DFT results

PBEsol run on MoW2Se3Te3, sheet finished: mean distance to the nearest neighbour = 2.586 Å, height between the outermost atoms = 3.480 Å, lattice constant a = 5.857 Å, mean distance from W to its 6 nearest neighbours = 2.618 Å, mean distance from Mo to its 6 nearest neighbours = 2.615 Å
PET-OMAD-S (machine-learned potential) run on LaCuOTe (100) surface in P4/nmm, 8.4 Å film finished: surface energy = 0.50 J/m2
PBEsol run on Pb2Pt2S3Se5, 2D form (remark: doubtful) finished: electron affinity = 5.18 eV
optB88-vdW run on MgGeO2 (001) surface in Pnma, 10.1 Å film finished: ionization energy = 5.79 eV
PBE run on CaMgHf2P4 in P4/mmm, neutral antisite Ca on the Hf sublattice (Ca_Hf), 64-atom cell, from the pure elements (remark: doubtful) finished: defect formation energy = 0.79 eV
RPBE run on NiFe (11-20) surface in P-6m2, 3.7 Å film (remark: doubtful: it includes the strain energy of another functional's geometry) finished: surface energy = 2.17 J/m2
LDA run on ordered Ta0.5Nb0.5C (110) surface in P4/mmm, 6.6 Å film finished: surface energy = 1.91 J/m2
PBEsol run on ZrNbO4 in P-4m2, neutral Zr vacancy (V_Zr), 24-atom cell, from the pure elements finished: defect formation energy = 4.71 eV
PW91 run on Na2HF in P4/mmm finished: volume = 13.3 Å³/atom
PBE run on ordered AlAs0.25P0.75 in P-43m finished: energy of formation = -0.59 eV/atom
r²SCAN+rVV10 run on GeBiSbSe4 in R3m, 2D form, 2 layers (remark: doubtful) finished: work function = 5.89 eV
HSE06@PBE run on InGa3N4 in P63mc, Al substituting for Ga, 1 in 12 finished: calculated widest gap near the Fermi level = 2.458 eV, calculated gap between filled and empty levels = 2.458 eV; vs experimental value: InGa3N4 (alloy, P63mc): band gap = 2.55 eV (film, 105 nm, 295 K, optical transmission)
LDA run on ordered In0.25Ga0.75Sb (11-20) surface in R3m, 6.7 Å film (remark: doubtful: it includes the strain energy of another functional's geometry) finished: surface energy = 0.61 J/m2
PBEsol run on MgAgSb (110) surface in F-43m, 9.2 Å film finished: density of states within about 0.2 eV of the Fermi level = 0.143 states/eV per atom
PBE+D3(BJ) run on Hf2TiSnS8 in Pm, 2D form, 1 layer finished: electron affinity = 5.68 eV
PBE+D3 run on Al2O3 (11-20) surface in R3m, 9.0 Å film (remark: doubtful: it includes the strain energy of another functional's geometry) finished: surface energy = 1.72 J/m2; vs experimental value: Al2O3 (phase not stated): mean surface energy = 0.905 J/m² (polycrystal)
PBE run on AuIn4 in Ccce, (110) surface, 8.6 Å film finished: surface energy = 0.45 J/m2
r2SCAN run on Al5InP2As3Sb in P1 finished: hole mass (harmonic mean over directions) = 0.317 m_e, energy of mixing from Al6P2As3Sb and In6P2As3Sb in the Cm structure = -3.649 meV/atom
PBEsol run on CoMoGe2 in P21, (100) surface, 4.8 Å film finished: mean distance to the nearest neighbour = 2.437 Å, distance between the film's outermost nuclei = 3.469 Å, shortest distance between two atoms = 2.352 Å
SevenNet-l3i5 (machine-learned potential) run on γ-Na2Ti3Cl8, neutral Na vacancy (V_Na) (site 1 of 2), 26-atom cell, from the pure elements finished: defect formation energy = 1.04 eV
SevenNet-l3i5 (machine-learned potential) run on Ga2Al4PAs5 in P3m1, Si substituting for As (site 5 of 5), 1 in 15 finished: substitution energy = 1.80 eV
r2SCAN run on ScCu2N2Cl (11-20) surface in P-6m2, 7.9 Å film finished: work function = 4.75 eV
r2SCAN run on Ba2LaTaO6 (010) surface in C2/m, 9.1 Å film (remark: doubtful: it includes the strain energy of another functional's geometry) finished: surface energy = 1.28 J/m2
r2SCAN run on TaVC2 in R-3m, Zr dopant on a Ta site (Zr_Ta), 1 in 7 finished: substitution energy = -0.33 eV
PBEsol run on KNaTaNbO6 in Pmmm finished: energy of formation = -2.67 eV/atom
r²SCAN+D3(BJ)-ATM run on Ti2GeSiO8 in C2 finished: mean electronic relative permittivity = 2.566, long-wavelength refractive index (mean over directions) = 1.602
HSE06@PBE run on CsCaH3 in R-3m, neutral O interstitial defect (O_i), under -1% of biaxial strain in the (111) plane (on the ordered crystal's own axes), 45-atom cell finished: calculated widest gap near the Fermi level = 4.161 eV, calculated gap between filled and empty levels = 4.161 eV
PBEsol0 run on TiSnS3Se in P3m1 finished: calculated widest gap near the Fermi level = 1.222 eV, calculated gap between filled and empty levels = 1.222 eV
r2SCAN run on CoCu in C2/m finished: calculated band gap = 0.00 eV
PBEsol run on ferroelectric LiTaO3, neutral O vacancy (V_O), 40-atom cell, from the pure elements finished: defect formation energy = 6.60 eV
PBE run on Ni3S2 in R32, (0001) surface, 4.7 Å film finished: work function = 5.28 eV
LDA run on B4PN3 in Cm finished: volume = 7.1 Å³/atom